r²SCAN gives a (100) surface slab of InPd2Y2 (about 8 Å thick, with germanium in place of the outermost palladium) a work function of 3.48 eV.
r²SCAN gives Cd at the Mg position in AlRh2Mg2 (P4/mbm, #127) (site fraction 1/12) a lattice constant a of 6.300 Å, a lattice constant c of 4.141 Å, a mean distance from the doped site to its 15 nearest neighbours of 3.048 Å and a change in volume per atom of 0.387 %.
HSE gives a (110) surface slab of AlMoTi2 (~14 Å thick) a calculated band gap of 0.00 eV.
MACE-MPA-0 (machine-learned potential) gives FeTiSi (Pnma, #62) an energy of formation of -0.73 eV/atom.
CAM-B3LYP gives Sr substituting for In in beta-InSe (P63/mmc) (1 in 16) a net spin moment of the cell of 1 μB and a largest spin moment on one atom of 0.277 μB.
Experimentally, MnRbBr3 (P63/mmc) has a volume of 31.43 Å³/atom (diffraction). r²SCAN gives MnRbBr3 (P6_3/mmc, #194) (remark: not the ground state) a volume of 31.8 Å³/atom.
HSE predicts that a neutral In vacancy in Mg3Pd4In2 (P-3m1) (36-atom cell, from the pure elements) (remark: doubtful: it includes the strain energy of another functional's geometry) has a defect formation energy of 2.21 eV.
r²SCAN predicts that Bi substituting for Ti in TiSi2 (P3212) (1 in 9) has a lattice constant a of 4.789 Å, a lattice constant c of 6.673 Å, a mean distance from the doped site to its 10 nearest neighbours of 2.922 Å and a change in volume per atom of 5.207 %.
r2SCAN+rVV10 predicts that the (0 0 1) facet of Ni3P (Cmcm, #63) (13.1 Å slab) has a work function of 4.13 eV.
r²SCAN gives Ni3Ru3Co (Imm2, #44) a net moment of 0.63 μB/atom.
PET-OMat-S (machine-learned potential) gives the (11-20) facet of Au2NiSb6 (P-31m, #162) (6.8 Å slab) a surface energy of 0.45 J/m2.
PBEsol+D3 gives Ge at the P position in Ag2SrBaP2 (P-3m1, #164) (site fraction 1/8) (remark: doubtful: the moment doesn't fit the electron count, so bands are partly filled on this k-mesh) a net spin moment of the cell of 0.500 μB and a largest spin moment on one atom of 0.113 μB.